Calculated properties

[v2-sregTM] Ir3Te4 (R-3m), +0.8% biaxial strain in the (11-20) plane: computed E_g = 0.00 eV
[GGA-PBEsol] Cs4CdZnSn2 (C2/m): computed E_g = 0.39 eV
[LAK] tetragonal Ta5AgIn4 (P4/mmm, no. 123), at 16 GPa: computed E_g = 0.00 eV
[HSE06] tetragonal SrSnO3 (strontium tin oxide) (P4/mbm, no. 127), in the unit cell of CaSnO3: computed E_g = 4.01 eV [experimental value: unstrained SrSnO3 (Pnma): band gap 4.16 eV]
[HSE06] Ru3GaGe2 (P-6m2): computed E_g = 0.00 eV
[GGA-PBEsol] monoclinic CsVAs2O7 (C2, no. 5), (010) in-plane biaxial strain of +4.5% (remark: doubtful: the gap is so narrow that the bands may be crossed or inverted): computed E_g = 0.05 eV
[GGA-PBEsol] LaPtSbO6 (P312), -0.8% biaxial strain in the (10-10) plane: computed E_g = 2.37 eV
[PBEsol+DMFT] orthorhombic MnAl6 (Cmcm, no. 63), uniaxially strained by -2.25% along [001]: computed E_g = 0.00 eV [experimental value: unstrained MnAl6 (Cmcm): band gap 0 eV (metallic, no gap)]
[LDA] monoclinic Cd2Hg3S2Se3 (Cm, no. 8): computed E_g = 0.00 eV
[r²SCAN] cubic Ni3S4 (trinickel tetrasulfide) (Fd-3m, no. 227), at 8 GPa: computed E_g = 0.00 eV
[HSE06] CsSmO2 (R-3m), on the lattice of RbSmO2: computed E_g = 0.00 eV
[LDA] SrTlO3 (Pm-3m): computed E_g = 0.00 eV
[HSE06@PBE] bromellite (beryllium monoxide): computed E_g = 9.51 eV [experimental value: band gap 10.5 eV (300 K, average over anisotropy)]
[HSE06+D3(BJ)] C10H12N2O8S2 (P-1): computed E_g = 5.10 eV
[r²SCAN] magnesium aluminium oxide spinel (Fd-3m, no. 227), uniaxially strained by -1.5% along [111]: computed E_g = 6.22 eV
[r²SCAN] cubic VPd3 (Pm-3m, no. 221), (001) in-plane biaxial strain of -1%: computed E_g = 0.00 eV
[HLE17] TlSeS (P21/c), at 6 GPa (remark: doubtful: the gap is so narrow that the bands may be crossed or inverted): computed E_g = 0.13 eV
[DD-PBE0] triclinic Al5GaN5As (P1, no. 1), (001) in-plane biaxial strain of +1.2%: computed E_g = 1.97 eV
[HSE06] Zr2CrHf2Mn (Cmcm), on the lattice of Zr2CrTi2Mn (remark: doubtful: it relaxed to a cell whose proportions differ from the given one's by over 8%): computed E_g = 0.00 eV
[HSEsol] chalcopyrite silver aluminum ditelluride, (100) in-plane biaxial strain of +1.5%: computed E_g = 1.93 eV [experimental value: unstrained AgAlTe2 (chalcopyrite, I-42d): band gap 2.27 eV (300 K)]
[HSE06] FeRh2S4 (P-1): computed E_g = 0.00 eV
[HISS] orthorhombic Sr2CoAuIn4 (Amm2, no. 38): computed E_g = 0.00 eV
[PBEsol+DMFT] hexagonal NbFeSb (niobium iron antimonide) (P63mc, no. 186), in the unit cell of HfFeSb: computed E_g = 0.00 eV [experimental value: unstrained NbFeSb (F-43m): band gap 0.51 eV (at an unstated temperature, from high-temperature transport measurements)]
[HSE06] orthorhombic TaZr2Ru4Ge2Si2 (Immm, no. 71): computed E_g = 0.00 eV